Sr₂Mg₃GaSn₄ in P-4m2 was studied in PET-MAD-S 1.6 (machine-learned potential) (remark: without LO-TO splitting), where its top optical phonon equals 292 cm-1.
Within PET-OMat-S (machine-learned potential), β-manganese pyrovanadate in C2/m ((001) biaxial strain, ε = -0.8%) (remark: without LO-TO splitting) is found to have a top optical phonon of 853 cm-1.
Within rVV10, C₇H₄NiO₂S₇ in C2/c (remark: without LO-TO splitting) is found to have a top optical phonon of 3041 cm-1.
Within MACE-MPA-0 (machine-learned potential), LiNi5 in R32 (remark: without LO-TO splitting) is found to have a top optical phonon of 453 cm-1.
Cu₃Ag₂Sn in Amm2 was studied in PET-OMAD-S (machine-learned potential) (remark: without LO-TO splitting), where its top optical phonon equals 192 cm-1.
YCu₃B₂ in P6/mmm was studied in PBEsol (remark: without LO-TO splitting), where its top optical phonon equals 452 cm-1.
Within PET-OMat-S (machine-learned potential), TlSnBi in R3m (remark: without LO-TO splitting) is found to have a top optical phonon of 118 cm-1.
Within PBEsol, Li4UO5 in I4/m (+0.75% biaxial strain in the (001) plane) (remark: without LO-TO splitting) is found to have a top optical phonon of 700 cm-1.
C₁₈H₁₂N₂O₂ in C2 was studied in rVV10 (remark: doubtful: the cell isn't fully relaxed; without LO-TO splitting), where its top optical phonon equals 3154 cm-1.
Within SevenNet-l3i5 (machine-learned potential), Y₄CoPtPd in P2/m (remark: without LO-TO splitting) is found to have a top optical phonon of 177 cm-1.
Within PBEsol, CaPt₂ZnGa in P4/nmm (remark: without LO-TO splitting) is found to have a top optical phonon of 263 cm-1.
Al₂TaN₃O in Immm was studied in HSE06 (remark: without LO-TO splitting), where its top optical phonon equals 1051 cm-1.
In₂B₂Al₃Sb₇ in R3m was studied in PET-OMat-S (machine-learned potential) (remark: without LO-TO splitting), where its top optical phonon equals 538 cm-1.
BaMg₂La in Fm-3m was studied in LDA (remark: without LO-TO splitting), where its top optical phonon equals 183 cm-1.
Within PBEsol, YAg₂Pb₂ in I4/mmm (remark: without LO-TO splitting) is found to have a top optical phonon of 144 cm-1.
Fe₄CoNi₁₅ in P4/mmm was studied in SevenNet-l3i5 (machine-learned potential) (remark: without LO-TO splitting), where its top optical phonon equals 281 cm-1.
FeRh₂In in P4/mmm was studied in PET-OMat-S (machine-learned potential) (remark: without LO-TO splitting), where its top optical phonon equals 228 cm-1.
Within rVV10, C₂H₆Cd in P2₁/c (at 2 GPa) (remark: without LO-TO splitting) is found to have a top optical phonon of 3087 cm-1.
Within MACE-MPA-0 (machine-learned potential), CuAl₃P₂Se₂ in P-4m2 (remark: without LO-TO splitting) is found to have a top optical phonon of 424 cm-1.
Mn₂NiSn in P4/mmm was studied in HSE06 (remark: without LO-TO splitting), where its top optical phonon equals 227 cm-1.
Within MACE-MPA-0 (machine-learned potential), Zr₅Cu₃ in P4/mmm (remark: without LO-TO splitting) is found to have a top optical phonon of 180 cm-1.
Within PET-OMAD-S (machine-learned potential), ZrNb₂MoC₄ in R-3m (remark: without LO-TO splitting) is found to have a top optical phonon of 655 cm-1.
Within PET-OMAD-S (machine-learned potential), calcium disilicide in P4₃32 (in the SrSi₂ lattice) (remark: without LO-TO splitting) is found to have a top optical phonon of 407 cm-1. As measured, unstrained CaSi2 (layered Zintl phase, R-3m) has a highest zone-centre phonon of 415 cm⁻¹ (powder, Raman spectroscopy).
Within PBEsol, Nb₅VCoCu in Pmm2 (remark: without LO-TO splitting) is found to have a top optical phonon of 302 cm-1.
PtNiCu₃Al₅ in P4mm was studied in r2SCAN (remark: without LO-TO splitting), where its top optical phonon equals 375 cm-1.
hexagonal diamond silicon in P6₃/mmc was studied in Tersoff (force field) (remark: without LO-TO splitting), where its top optical phonon equals 536 cm-1. When it is measured, the highest zone-centre phonon is 516 cm⁻¹ (4-layer polytype, powder, Raman at room temperature).
HRhS₂ in Pmn2₁ was studied in PET-MAD-S 1.6+D3(BJ) (machine-learned potential) (remark: without LO-TO splitting), where its top optical phonon equals 2586 cm-1.
Within LDA, AlGa in R-3m ((0001) biaxial strain, ε = -1%) (remark: doubtful: the k-mesh, or the interpolation on it, may be too coarse; without LO-TO splitting) is found to have a top optical phonon of 259 cm-1.
C₁₀H₂I₂O₂S₂ in P2₁/c (at 1.5 GPa) was studied in rVV10 (remark: without LO-TO splitting), where its top optical phonon equals 3127 cm-1.
MnCo₈ in I4/mmm was studied in SevenNet-l3i5 (machine-learned potential) (remark: without LO-TO splitting), where its top optical phonon equals 245 cm-1.
Within MACE-MPA-0 (machine-learned potential), Cd₂PtO₄ in Cmmm (remark: without LO-TO splitting) is found to have a top optical phonon of 508 cm-1.
Ta3Au3Zn3Al2Ga in P-1 was studied in PET-OMat-S (machine-learned potential) (remark: without LO-TO splitting), where its top optical phonon equals 299 cm-1.